First-principles data

In experiments on ScFe6Ge4 (R-3m), a = 5.079, c = 20.009 Å (X-ray diffraction). ScFe$_{6}$Ge$_{4}$ [R$\bar{3}$m, rhombohedral] was studied in r²SCAN (remark: not the ground state), where its a-axis length equals 5.090 Å and its cell parameter along the c axis equals 20.16 Å.
Within HSE06, Ag$_{Ir}$ in Ca$_{2}$RuIrSn$_{4}$ [Amm2, orthorhombic] (1 in 4) is found to have an electronic DOS in a window of about ±0.4 eV centered on the Fermi energy of 0.353 states/eV per atom.
Within SG4, C$_{i}$[0] in Ba$_{8}$Bi$_{5}$Te [I$\bar{4}$, tetragonal] (28-atom cell, from the pure elements) (remark: doubtful: it includes the strain energy of another functional's geometry) is found to have an energy of formation of 3.25 eV.
V$_{Ni}$[0] (next to 3 Au, 3 Bi, 2 In and 6 Ni) in Ni$_{3}$AuInBi [P3m1, trigonal] (36-atom cell, from the pure elements) was studied in r2SCAN+rVV10, where its energy of formation equals -0.75 eV.